{"formula": "rock-salt hafnium(IV) carbide", "case": "P = 16 GPa", "xc": "DFT (PBEsol)", "DOS near E_F (about ±0.2 eV) [states/eV per atom]": 0.142, "orientationally averaged unscreened plasma frequency [eV]": 3.561, "direction-averaged resistivity scaling figure of merit (ρ_0λ) [10⁻¹⁶ Ω m²]": 27.52}
{"formula": "tetragonal CoAl4", "sg": "I4/m, tetragonal", "xc": "DFT (r2SCAN)", "DOS near E_F (about ±0.2 eV) [states/eV per atom]": 0.414, "orientationally averaged unscreened plasma frequency [eV]": 4.971, "ħω_p,ab [eV]": 4.184, "c-axis Drude plasma frequency [eV]": 6.255, "direction-averaged resistivity scaling figure of merit (ρ_0λ) [10⁻¹⁶ Ω m²]": 14.81, "product of resistivity and electron mean free path in the ab plane [10⁻¹⁶ Ω m²]": 19.84}
{"formula": "tetragonal Ir2RhPt", "sg": "I4/mmm, tetragonal", "xc": "DFT (PBE)", "DOS near E_F (about ±0.2 eV) [states/eV per atom]": 1.363, "average Fermi velocity [10⁵ m/s]": 4.234}
{"formula": "tetragonal TiWMoAl5", "sg": "P4/mmm, tetragonal", "xc": "DFT (PBEsol)", "DOS near E_F (about ±0.2 eV) [states/eV per atom]": 0.720, "shear modulus (VRH average) [GPa]": 57.27, "E_Hill [GPa]": 151.8, "elastic constant C11 [GPa]": 190.7, "elastic constant C12 [GPa]": 157.0, "elastic constant C13 [GPa]": 101.3}
{"formula": "tetragonal CaNi2Si2", "sg": "I4/mmm, tetragonal", "case": "in the LaNi2Si2 lattice", "xc": "DFT (PBE)", "DOS near E_F (about ±0.2 eV) [states/eV per atom]": 0.614}
{"formula": "γ-vanadium dihydride", "xc": "DFT (LDA)", "DOS near E_F (about ±0.2 eV) [states/eV per atom]": 0.454, "average Fermi velocity [10⁵ m/s]": 3.539}
{"formula": "ScCd", "sg": "Pm-3m", "case": "on the lattice of AgCd", "xc": "DFT (r2SCAN)", "DOS near E_F (about ±0.2 eV) [states/eV per atom]": 0.865, "average Fermi velocity [10⁵ m/s]": 3.843, "orientationally averaged unscreened plasma frequency [eV]": 4.598, "direction-averaged resistivity scaling figure of merit (ρ_0λ) [10⁻¹⁶ Ω m²]": 10.69}
{"formula": "B2 YZn", "sg": "Pm-3m", "xc": "DFT (LDA)", "DOS near E_F (about ±0.2 eV) [states/eV per atom]": 1.181, "average Fermi velocity [10⁵ m/s]": 2.736}
{"formula": "tetragonal TaRuAgAl", "sg": "I-4m2, tetragonal", "xc": "DFT (PBE)", "DOS near E_F (about ±0.2 eV) [states/eV per atom]": 0.975, "average Fermi velocity [10⁵ m/s]": 3.161}
{"formula": "D022-TiGa3", "sg": "I4/mmm, tetragonal", "xc": "DFT (PBE)", "DOS near E_F (about ±0.2 eV) [states/eV per atom]": 0.356, "average Fermi velocity [10⁵ m/s]": 5.553}
{"formula": "TaMo", "sg": "P4/nmm", "case": "on the lattice of WMo", "xc": "DFT (LDA)", "DOS near E_F (about ±0.2 eV) [states/eV per atom]": 0.542, "average Fermi velocity [10⁵ m/s]": 7.881}
{"formula": "cubic MgCu2", "sg": "Fd-3m, cubic", "xc": "DFT (LDA)", "DOS near E_F (about ±0.2 eV) [states/eV per atom]": 0.400}
{"formula": "TiMo2", "sg": "I4/mmm", "case": "on the lattice of WMo2", "xc": "DFT (r2SCAN)", "DOS near E_F (about ±0.2 eV) [states/eV per atom]": 0.794, "average Fermi velocity [10⁵ m/s]": 4.769, "orientationally averaged unscreened plasma frequency [eV]": 6.201, "ħω_p,ab [eV]": 6.872, "c-axis Drude plasma frequency [eV]": 4.572, "direction-averaged resistivity scaling figure of merit (ρ_0λ) [10⁻¹⁶ Ω m²]": 7.592}
{"formula": "WC-type niobium(III) nitride", "case": "(11-20)-plane biaxial strain: +1%", "xc": "revPBE", "DOS near E_F (about ±0.2 eV) [states/eV per atom]": 0.104, "strain energy per atom [meV/atom]": 4.427, "average in-plane stress (tensile positive) [GPa]": 6.617}
{"formula": "Hf2CO", "sg": "P-3m1", "xc": "DFT (PBEsol)", "DOS near E_F (about ±0.2 eV) [states/eV per atom]": 0.242, "average Fermi velocity [10⁵ m/s]": 4.107, "shear modulus (VRH average) [GPa]": 130.4, "E_Hill [GPa]": 327.3, "elastic constant C11 [GPa]": 454.3, "elastic constant C12 [GPa]": 114.4}
{"formula": "orthorhombic CuAl", "sg": "Pmmn, orthorhombic", "case": "in the AgAl lattice", "xc": "PBE+rVV10L", "DOS near E_F (about ±0.2 eV) [states/eV per atom]": 0.352, "average Fermi velocity [10⁵ m/s]": 7.823}
{"formula": "BaPd2P2", "sg": "I4/mmm", "xc": "DFT (LDA)", "DOS near E_F (about ±0.2 eV) [states/eV per atom]": 0.391, "shear modulus (VRH average) [GPa]": 53.24, "E_Hill [GPa]": 138.2, "elastic constant C11 [GPa]": 174.7, "elastic constant C12 [GPa]": 84.67, "elastic constant C13 [GPa]": 84.34}
{"formula": "hexagonal titanium diboride", "xc": "DFT (PBE)", "DOS near E_F (about ±0.2 eV) [states/eV per atom]": 0.136, "orientationally averaged unscreened plasma frequency [eV]": 3.539, "ħω_p,ab [eV]": 3.639, "c-axis Drude plasma frequency [eV]": 3.330, "direction-averaged resistivity scaling figure of merit (ρ_0λ) [10⁻¹⁶ Ω m²]": 23.25, "product of resistivity and electron mean free path in the ab plane [10⁻¹⁶ Ω m²]": 21.18}
{"formula": "bcc elemental tantalum", "case": "(001) plane strained biaxially by +1.5%, remaining dimensions unchanged", "xc": "DFT (PBEsol)", "DOS near E_F (about ±0.2 eV) [states/eV per atom]": 1.351, "average Fermi velocity [10⁵ m/s]": 5.896, "orientationally averaged unscreened plasma frequency [eV]": 8.782, "ħω_p,ab [eV]": 8.726, "c-axis Drude plasma frequency [eV]": 8.893, "direction-averaged resistivity scaling figure of merit (ρ_0λ) [10⁻¹⁶ Ω m²]": 4.268, "lab value": "unstrained Ta (Im-3m): plasma energy = 6.2 eV, plasma energy = 7.2 eV (295 K, Drude fit)"}
{"formula": "Hf2NbCN2", "sg": "P3m1", "case": "on the lattice of Hf2ZrCN2", "xc": "DFT (PBEsol)", "DOS near E_F (about ±0.2 eV) [states/eV per atom]": 0.306, "orientationally averaged unscreened plasma frequency [eV]": 6.489, "ħω_p,ab [eV]": 6.939, "c-axis Drude plasma frequency [eV]": 5.478, "direction-averaged resistivity scaling figure of merit (ρ_0λ) [10⁻¹⁶ Ω m²]": 9.184, "product of resistivity and electron mean free path in the ab plane [10⁻¹⁶ Ω m²]": 7.926}
{"formula": "rhombohedral HfMoWC2", "sg": "R3m, rhombohedral", "xc": "PBE+rVV10L", "DOS near E_F (about ±0.2 eV) [states/eV per atom]": 0.669}
{"formula": "hcp lanthanum metal", "sg": "P6_3/mmc, hexagonal", "case": "(10-10)-plane biaxial strain: -0.75%", "xc": "PBEsol+SOC", "DOS near E_F (about ±0.2 eV) [states/eV per atom]": 1.879}
{"formula": "Heusler ScPd2In", "sg": "Fm-3m", "xc": "rev-vdW-DF2", "DOS near E_F (about ±0.2 eV) [states/eV per atom]": 0.508, "average Fermi velocity [10⁵ m/s]": 6.411}
{"formula": "tetragonal NbRuRhCu", "sg": "P4mm, tetragonal", "xc": "DFT (PBEsol)", "DOS near E_F (about ±0.2 eV) [states/eV per atom]": 0.420, "average Fermi velocity [10⁵ m/s]": 4.099, "shear modulus (VRH average) [GPa]": 89.77, "E_Hill [GPa]": 240.0, "elastic constant C11 [GPa]": 321.1, "elastic constant C12 [GPa]": 241.5}